## Fe2MnPd3Ni2 (Amm2)
PET-OMat-S (machine-learned potential) results
remark: not the ground state
lowest optical phonon frequency at Γ (imaginary shown as negative): 84.80 cm-1

## Bi4O4SeTe (C2/m)
PBE results
remark: without LO-TO splitting
highest Γ-point phonon frequency: 400 cm-1

## IrTe2 (Pa-3), under uniaxial strain of -1.5% in the [111] direction
PET-MAD-S 1.6 (machine-learned potential) results
volume: 23.0 Å³ per atom
observed: unstrained IrTe2 (C2): volume 23.77 Å³/atom (100 K, diffraction)

## Zn3SSe2 (Cmc21), -3% (100) biaxial strain
r²SCAN results
harmonic mean of the directional hole effective masses: 0.372 m_0
E_strained − E_unstrained: 15.70 meV per atom
mean biaxial stress (tension positive): -3.728 GPa

## MnMoO4 (Cmmm), -0.5% (010) biaxial strain
PET-OMat-S (machine-learned potential) results
E_strained − E_unstrained: 8.655 meV per atom
mean biaxial stress (tension positive): -1.879 GPa

## ordered RuGe0.5Si0.5 (P21)
MACE-MPA-0 (machine-learned potential) results
VRH shear modulus G: 98.70 GPa
isotropic Young's modulus in the Voigt–Reuss–Hill (VRH) scheme: 247.1 GPa
isotropic Poisson ratio (VRH): 0.252
polycrystalline longitudinal sound velocity: 5.742 km s⁻¹
transverse wave speed cT in a polycrystalline solid: 3.309 km s⁻¹
elastic Debye temperature θD: 454.4 K

## Sc2AgTiN4 (P-6m2), -1% (0001) biaxial strain
PET-OMAD-S (machine-learned potential) results
E_strained − E_unstrained: 2.396 meV per atom
mean biaxial stress (tension positive): -3.148 GPa

## YbSi (Cmcm), -0.8% uniaxial strain along [100]
PBEsol results
density of states N(E) averaged over approximately EF ± 0.2 eV: 0.414 states/eV per atom
average Fermi velocity: 3.847 10⁵ m/s
E_strained − E_unstrained: 0.403 meV per atom
longitudinal stress in uniaxial tension (+) or compression (−): -0.682 GPa

## NbW (Cmmm)
optB88-vdW results
volume: 17.0 Å³ per atom

## CaPbTi2O6 (P4mm)
PET-OMAD-S (machine-learned potential) results
volume: 12.1 Å³ per atom

## SnGeSe4 (I-4), +1.5% biaxial strain in the (001) plane
MS2 results
volume: 30.7 Å³ per atom

## CdTe (P63/mmc)
PBEsol results
remark: doubtful
density of states N(E) averaged over approximately EF ± 0.4 eV: 0.218 states/eV per atom

## Co2Te3O9 (P63/m)
r²SCAN results
magnetic moment: 0.00 μB/atom

## ZrSi5N8 (Pm)
HSE06@PBE results
computed E_gap: 4.01 eV

## BiTe (Fm-3m), +1.5% biaxial strain in the (110) plane, other dimensions held
PBE results
density of states N(E) averaged over approximately EF ± 0.2 eV: 0.862 states/eV per atom
E_strained − E_unstrained: 4.475 meV per atom
mean biaxial stress (tension positive): 1.391 GPa

## Pd2TeSeS2, 2D slab, under an in-plane biaxial strain of +2%
PBEsol results
remark: doubtful
E_vac − E_CBM: 4.44 eV